| Compound | Space group | System | Method | Remark | Result | observed |
|---|---|---|---|---|---|---|
| Li2PtSb | F-43m | (110) surface, 18.0 Å film | MACE-MPA-0 (machine-learned potential) | - | specific surface energy 0.6 J m⁻² | - |
| GeSi2C2Sn | P3m1, no. 156 | neutral Si_Sn defect, 24 atoms per supercell | AM05 | - | mean density of states in a window of roughly ±0.4 eV centred on E_F 0.120 states/eV per atom | - |
| platinum | - | - | DFT-LDA | - | mean density of states in a window of roughly ±0.2 eV centred on E_F 1.865 states/eV per atom; average electron speed at the Fermi level 4.166 10⁵ m/s | - |
| (001) PdSn4 surface | Ccce, no. 68 | t_film = 9.8 Å | revPBE | - | vacuum work function 4.0 eV | - |
| BaSrH3NO6 | P-6, no. 174 | - | r²SCAN | - | calculated E_g 3.2 eV | - |
| Si5C | - | thin (11-20)-oriented layer, t_film ≈ 7 Å, surface ∥ parent {110}_cubic | rSCAN | - | vacuum work function 5.1 eV | - |
| ZrTiN2 | Cmmm, no. 65 | Sn_Ti defect (site 2 of 2), 25% Sn doping | r²SCAN | - | lattice parameter a 8.977 angstrom; unit-cell parameter b 12.73 angstrom; c-axis lattice parameter 3.158 angstrom; average nearest-neighbor distance at the 6-coordinate dopant site 2.215 angstrom; lattice volume change on a per-atom basis 3.749 % | - |
| SnGeSi2O8 | P1, no. 1 | - | SCAN | - | m_e* 0.67 m_0 | - |
| zirconium ditelluride | P-3m1, no. 164 | 2D sheet, layer number N = 1 | PW91 | - | calculated E_g 0.0 eV | - |
| NbWSe2Te2 | P-6m2, no. 187 | - | PBE+D3(BJ) | - | formation energy per atom -0.4 eV/atom | - |
| (010) TiNiAl4 surface | Amm2, no. 38 | t_film = 5.9 Å | DFT-LDA | - | mean density of states in a window of roughly ±0.2 eV centred on E_F 0.684 states/eV per atom | - |
| AgCrS2 | R3m | - | GGA-PBE | - | maximum spin magnetic moment on a single atom 2.712 μB | ordered moment = 2.66 μB (for Cr, at 1.5 K, by neutron diffraction, on a powder) |
| Sc3AlN4 | Pm-3m | - | RPBE | - | average volume per atom 11 Å^3/atom | - |
| LiAlSi2O6 | C2/c, no. 15 | - | GGA-PBEsol | doubtful | m_h* (harmonic average over directions) 1.984 m_0 | - |
| Pb3SSeTe | I4mm, no. 107 | - | GGA-PBEsol | - | average volume per atom 29 Å^3/atom | - |
| (100) CoFe surface | Cmmm, no. 65 | t_film = 4.2 Å | GGA-PBEsol | doubtful | spin polarization near E_F -77.55 % | - |
| Hf2ZrSe6 | P-3m1, no. 164 | - | PBE+D3(BJ) | - | lattice parameter a 3.722 angstrom; c-axis lattice parameter 18.20 angstrom | - |
| InSe | Pnnm | (001) surface, 8.3 Å film | HSE06@PBE | - | calculated min. direct gap 1.905 eV | bulk InSe (rhombohedral, R3m): smallest direct gap = 1.35 eV |
| (0001) nickel subsulfide surface | R32, no. 155 | t_film = 7.0 Å | GGA-PBEsol | - | specific surface energy 1.5 J m⁻² | - |
| cadmium telluride | - | neutral V_Cd defect, 32 atoms per supercell | DFT-LDA | - | average outward movement of the atoms coordinating the defect site -0.320 angstrom; largest displacement magnitude among host-lattice atoms 0.320 angstrom | - |
| (001) C49 hafnium disilicide surface | - | t_film = 3.6 Å | MACE-MPA-0 (machine-learned potential) | - | specific surface energy 1.6 J m⁻² | - |
| Hg2Al3InSe8 | C2 | - | GGA-PBEsol | - | average volume per atom 26 Å^3/atom | - |
| NiO8Cl2 | R-3, no. 148 | - | rev-vdW-DF2 | - | average volume per atom 13 Å^3/atom | - |
| lithium fluoride | - | - | r2SCAN+D3(BJ)-ATM | - | static ε_r 8 | static permittivity = 9 (298 K, dc) |
| TiSnPtSe6 | Cm, no. 8 | - | PBE+D3(BJ) | - | average volume per atom 22 Å^3/atom | - |
| GeSi6 | Cm, no. 8 | neutral V_Si defect (site 1 of 12), 42 atoms per supercell | r²SCAN | doubtful | M_tot per cell 0.126 μB; maximum spin magnetic moment on a single atom 0.022 μB | - |
| (11-20) AgCuCl2 surface | P3m1, no. 156 | t_film = 7.9 Å | GGA-PBE | - | calculated min. direct gap 1.366 eV | - |
| InCu3O2 | P2 | (100) surface, 9.1 Å film | DFT-LDA | - | vacuum work function 4.3 eV | - |
| CoPt3Si4 | Pm, no. 6 | - | r²SCAN | - | lattice parameter a 5.415 angstrom; unit-cell parameter b 3.519 angstrom; c-axis lattice parameter 5.929 angstrom; theoretical density 11.12 g/cm3; mean nearest-neighbour distance 2.354 angstrom; average bond length from Co to its 10 closest atoms 2.557 angstrom | - |
| ScIn2AlN4 | P2/m, no. 10 | - | MACE-MPA-0 (machine-learned potential) | - | formation energy per atom -0.6 eV/atom | - |
| 3R-molybdenum diselenide | - | 2D sheet, thickness of 2 layers | DFT-LDA | doubtful | electron affinity χ 4.3 eV | - |
| GeSi4 | Cm, no. 8 | neutral Si_i defect, 30-atom cell, Si-rich growth conditions | GGA-PBE | - | ΔE_f 3.6 eV | - |